At the r2SCAN level, a substitutional germanium impurity at the aluminum site (Ge_{Al}) in AlPdPt₂ in Fmmm (1/8 substitution) shows a lattice constant a of 7.654 Å, a lattice constant b of 7.717 Å, a lattice constant c of 7.971 Å, a mean distance from the doped site to its 12 nearest neighbours of 2.769 Å and a change in volume per atom of 0.352 %.
At the r2SCAN level, a substitutional gallium impurity at the tin site (Ga_{Sn}) in ordered Si₀.₅Ge₀.₄Sn₀.₁ in Cm (1/5 substitution) shows a lattice constant a of 13.17 Å, a lattice constant b of 3.956 Å, a lattice constant c of 9.749 Å, a mean distance from the doped site to its 4 nearest neighbours of 2.443 Å and a change in volume per atom of -0.918 %.
According to r2SCAN, F₆LiTa in R-3 has a lattice constant a of 5.125 Å and a lattice constant c of 13.61 Å. In experiments on it, a = 5.32, c = 13.618 Å (299 K, synchrotron powder XRD).
At the r2SCAN level, GaRh₆Sc₅ in Immm shows a lattice constant a of 4.479 Å, a lattice constant b of 6.373 Å, a lattice constant c of 13.41 Å, a density of 7.915 g/cm³, a mean distance to the nearest neighbour of 2.705 Å and a shortest distance between two atoms of 2.667 Å.